Within rev-vdW-DF2, K2CaC2O6 (R-3m, no. 166) is found to have a formation energy from the elements of -2.15 eV per atom.

Within HSEsol, CuAs2O4 (P42/mbc, no. 135) (remark: the highest of several in any direction) is found to have a LO phonon frequency at Γ of 818 1/cm.

Within HSE06 hybrid DFT, SnCs2P2Se6 (P21/c, no. 14) is found to have an a-axis length of 10.334 Å, a lattice constant b of 13.262 Å, a c-axis lattice parameter of 11.495 Å and a crystallographic angle β of 94.90 °.

PtAs2 (Pa-3) was studied in PBEsol, Reuss's bound at 300 K, on the crystal relaxed again in that, where its bulk elastic modulus equals 150 GPa. When PtAs2 (Pa-3) is measured, the bulk modulus is 220 GPa (high-pressure equation of state).